MnPdSi (P-62m) by r²SCAN -> E_f -0.52 eV atom⁻¹
U3Pt4Ge4 (Immm) by r²SCAN -> maximum local magnetic moment 2.51 Bohr magnetons, magnetization 0.00 T, magnitude of the spin polarisation of the Fermi-level density of states 0.0 %, ferromagnetic stabilization energy relative to the lowest competing magnetic order -16 meV per magnetic atom
NaLiO6 (I-42d) by r²SCAN (remark: the magnetic order is undecided) -> maximum local magnetic moment 0.30 Bohr magnetons, magnetization 0.00 T, ferromagnetic stabilization energy relative to the lowest competing magnetic order 0.0 meV per magnetic atom
PbSbF7 (P-1) by r²SCAN+rVV10 -> total magnetic moment per atom 0.00 μ_B/atom
NaPr2RuO6 (P21/c) by r²SCAN -> volume per atom 13.1 Å^3/atom [expt.: volume = 12.89 Å³/atom (diffraction)]
ZnMoCl4 (C2/m) by r²SCAN+U+rVV10 -> E_f -1.14 eV atom⁻¹
LiCrF3 (Cc) by r²SCAN+U -> D_calc 3.40 g/cc, energy relative to competing phases 65 meV per atom
SrU2O6 (Immm) by r²SCAN -> volume per atom 13.4 Å^3/atom
Fe5O5F3 (P1) by r²SCAN+U -> D_calc 4.48 g/cc, energy relative to competing phases 93 meV per atom
Rb2MgHgF6 (Fm-3m) by PBE0 -> computed band gap 5.87 eV
Zn2Mo3O8 (R-3m) by r²SCAN+U -> maximum local magnetic moment 1.12 Bohr magnetons, magnetization 0.00 T
CsMgAlCl6 (P312) by r²SCAN+rVV10 -> E_f -2.10 eV atom⁻¹
cesium hexachlorotitanate (Fm-3m) by PBE -> computed band gap 2.27 eV [expt.: Cs2TiCl6 (Fm-3m): optical gap = 2.54 eV (film, optical absorption onset)]
TiAuAl (F-43m) by r²SCAN -> E_f -0.51 eV atom⁻¹
NiIr5P (P4/mmm) by r²SCAN -> maximum local magnetic moment 1.10 Bohr magnetons, magnetization 0.00 T, magnitude of the spin polarisation of the Fermi-level density of states 0.0 %, ferromagnetic stabilization energy relative to the lowest competing magnetic order -19.6 meV per magnetic atom
Co3Ni3BP2 (P-62m) by r²SCAN -> E_f -0.35 eV atom⁻¹
Ba2CeO4 (Imma) by r²SCAN -> G-modulus 22 GPa, Young's modulus 61 GPa
WMoB2 (I41md) by PBE -> D_calc 11.99 g/cc, energy relative to competing phases -7 meV per atom, cohesive energy 7.25 eV atom⁻¹, D(E_F) 0.32 per eV per atom
Rb6Cu2F9 (Cm) by PBE -> D_calc 3.59 g/cc, energy relative to competing phases 60 meV per atom, cohesive energy 3.58 eV atom⁻¹
ThC9 (P-3m1) by r²SCAN+rVV10 -> E_f -0.03 eV atom⁻¹
CuSiNS (Pca21) by PBE -> volume per atom 15.5 Å^3/atom
K2Cu4S3 (P63/mcm) by HSE06 -> computed band gap 1.08 eV
W2Ni2BeSi (Cmcm) by r²SCAN -> total magnetic moment per atom 0.00 μ_B/atom
SrMgMn2O4 (I-42m) by r²SCAN -> volume per atom 13.1 Å^3/atom
uranium digermanide (P21/m) by r²SCAN -> computed band gap 0.00 eV [expt.: UGe2 (Cmmm): band gap = 0 eV (a metal, no gap)]
CsScSi2O5(OH)2 (P21) by r²SCAN -> r2SCAN-calculated ε_inf 2.76
Cs2NiO3 (C2/m) by r²SCAN -> total magnetic moment per atom 0.00 μ_B/atom
CrTcCl6 (R-3) by r²SCAN+rVV10 -> volume per atom 20.6 Å^3/atom
Li2CoFe3O6 (C2) by r²SCAN+U -> E_f -1.72 eV atom⁻¹
sulvanite-type copper tantalum selenide by r²SCANh -> E_f -0.66 eV atom⁻¹
Hg2OF2 (Cmcm) by r²SCAN -> E_f -1.15 eV atom⁻¹
ZnIn2SiP4 (I-42m) by r²SCAN+rVV10 -> total magnetic moment per atom 0.00 μ_B/atom